{"formula": "trigonal HgZn7Ge8Te8O48", "sg": "P312", "xc": "r²SCANh", "E_form [eV atom⁻¹]": -1.4}
{"formula": "trigonal InAlN2", "sg": "P3m1", "case": "(11-20) slab", "xc": "r2SCAN", "surface energy [J/m^2]": 1.5}
{"formula": "triclinic Sr15Ni16MoO48", "sg": "P1", "xc": "r²SCAN+U", "shear modulus [GPa]": 49, "Young's modulus E [GPa]": 124}
{"formula": "fergusonite NdNbO4", "xc": "DD-r²SCANH", "remark": "4f levels left out", "theoretical band gap [eV]": 6.2}
{"formula": "CaSnO3", "sg": "Pnma", "case": "(001) surface", "xc": "r2SCAN", "surface energy [J/m^2]": 1.4}
{"formula": "delafossite CuScO2", "sg": "R-3m", "xc": "HSE06", "theoretical band gap [eV]": 3.6, "experiment": "optical gap 3.88 eV (3-layer polytype, powder, UV-vis absorption spectra)"}
{"formula": "tetragonal SrZnF4", "sg": "I41/a", "xc": "r²SCAN+rVV10", "total magnetic moment per atom [μB per atom]": 0.0}
{"formula": "cubic Cd2Nb2O7", "sg": "Fd-3m", "xc": "r²SCAN+rVV10", "E_form [eV atom⁻¹]": -2.4}
{"formula": "cubic ScRhSb", "sg": "F-43m", "xc": "r2SCAN", "shear modulus [GPa]": 48, "Young's modulus E [GPa]": 126}
{"formula": "tetragonal Ba2SrTi2O7", "sg": "I4/mmm", "xc": "r²SCAN+rVV10", "crystal density [g/cm³]": 5.75, "formation energy ΔEcp relative to the most competing phases [meV/atom]": 7, "atomization energy per atom [eV atom⁻¹]": 6.44}
{"formula": "Cu3Au-type Mn3Sb", "xc": "r2SCAN", "crystal density [g/cm³]": 7.31, "formation energy ΔEcp relative to the most competing phases [meV/atom]": 57, "atomization energy per atom [eV atom⁻¹]": 3.13, "N(EF) [per eV per atom]": 0.75}
{"formula": "orthorhombic CaTiO3", "sg": "Pnma", "xc": "PBE0", "theoretical Eg (direct) [eV]": 4.68, "crystal density [g/cm³]": 4.08, "formation energy ΔEcp relative to the most competing phases [meV/atom]": -18, "experiment": "smallest direct gap 3.5 eV (orthorhombic perovskite, Gamma-Gamma, approximate), density 4.1 g/cm³ (orthorhombic phase II, 298 K)"}